Computed values

half-Heusler hafnium nickel stannide was studied in r2SCAN+D3, where its elastic constant C33 equals 274 GPa, its elastic constant C44 equals 83.5 GPa and its elastic constant C66 equals 83.5 GPa.
LiN₃ (lithium azide) in C2/m was studied in revPBE, where its elastic constant C33 equals 127 GPa, its elastic constant C44 equals 4.7 GPa and its elastic constant C66 equals 8.4 GPa.
Within rVV10, terbium iron garnet (TbIG) is found to have an elastic constant C33 of 243 GPa, an elastic constant C44 of 65.8 GPa and an elastic constant C66 of 65.8 GPa.
C16 copper dialuminide was studied in r2SCAN meta-GGA, where its elastic constant C33 equals 206 GPa, its elastic constant C44 equals 28.8 GPa and its elastic constant C66 equals 47.4 GPa.
Within OFR2, half-Heusler zirconium nickel stannide is found to have an elastic constant C33 of 253 GPa, an elastic constant C44 of 72.9 GPa and an elastic constant C66 of 72.9 GPa.
face-centered cubic aluminium was studied in r2SCAN0, where its elastic constant C33 equals 162 GPa, its elastic constant C44 equals 45.5 GPa and its elastic constant C66 equals 45.5 GPa. As measured, it has a C44 of 28 GPa (single crystal, 300 K).
orthorhombic lead hafnium oxide in Pbam was studied in r2SCANh, where its elastic constant C33 equals 265 GPa, its elastic constant C44 equals 80.2 GPa and its elastic constant C66 equals 86.7 GPa.
1T-TiSe2 in P-3m1 was studied in vdW-DF3-opt2, where its elastic constant C33 equals 48.2 GPa, its elastic constant C44 equals 18.4 GPa and its elastic constant C66 equals 44.4 GPa. When it is measured, the C33 is 39 GPa, the C44 is 14.3 GPa (trigonal, single crystal, inelastic neutron scattering) and the C66 is 39 GPa (trigonal, single crystal, inelastic neutron scattering).